We ran r2SCAN+D4 on HgCH3Cl [P21/m] and found that its lattice energy is 71.4 kJ mol⁻¹.
We ran DFT (PBEsol) on Fe3Zn [Pm-3m] and found that its electron-phonon resistivity at 300 K along the direction of highest conductivity is 13.57 uOhm cm, its average transport spin polarization P (phonon scattering only) is 49 %, its unsigned mean current spin polarisation with phonon scattering alone is 49 % and its maximum current spin polarization in any direction (electron–phonon scattering only) is 49 %.
When NdPdCd2 [#63] is calculated with DFT (PBE), the volume is 23.1 A^3/atom.
When NaMgSb [P4/nmm] is calculated with r2SCAN meta-GGA, the B_0 is 29 GPa.
When SmIr2P2 [#129] is calculated with r2SCAN meta-GGA, the formation enthalpy is -1.12 eV atom⁻¹.
When SrBiO2Br [#107] is calculated with r2SCAN+rVV10, the net spin moment is 0.00 Bohr magnetons per atom.
We ran HSE06 hybrid DFT on orthorhombic LiMgN and found that its calculated bandgap is 3.49 eV. In experiments on LiMgN (alloy, Fm-3m), the band gap is 3.2 eV (photoacoustic spectroscopy).
We ran r2SCAN+rVV10 on LiTlCl4 [#12] and found that its volumetric mass density is 4.11 g/cm³, its energy relative to competing phases is 1 meV/atom and its atomization energy per atom is 2.87 eV atom⁻¹.
When NaBiO2 [Ibam] is calculated with r2SCAN meta-GGA, the net spin moment is 0.00 Bohr magnetons per atom.
When Sr2CrOsO6 [#225] is calculated with r2SCAN+U, the volume is 11.9 A^3/atom.
We ran r2SCAN+rVV10 on CaNi2AlO6 [#5] (remark: the magnetic order is undecided) and found that its net spin moment is 0.10 Bohr magnetons per atom.
When SmVO4 [#180] is calculated with r2SCAN meta-GGA (remark: 4f moments left out), the net spin moment is 0.00 Bohr magnetons per atom.
When IrZnGe [#129] (without spin polarization) is calculated with r2SCAN meta-GGA, the formation enthalpy is -0.25 eV atom⁻¹.
We ran r2SCAN meta-GGA on Mn2NiPtSb2 [#160] and found that its maximum magnetic moment on an individual atom is 3.99 Bohr magnetons, its J_s is 0.86 T, its magnitude of the spin polarization at the Fermi level is 44 % and its energy of the lowest non-ferromagnetic order relative to the ferromagnetic state is 131 meV per magnetic atom.
We ran DFT (PBE) on KAgF4 [#123] and found that its volume is 20.3 A^3/atom. In experiments on KAgF4 (I4/mcm), the volume is 16.17 Å³/atom (diffraction).
When ZrAl8C7 [#166] is calculated with r2SCAN meta-GGA, the formation enthalpy is -0.32 eV atom⁻¹.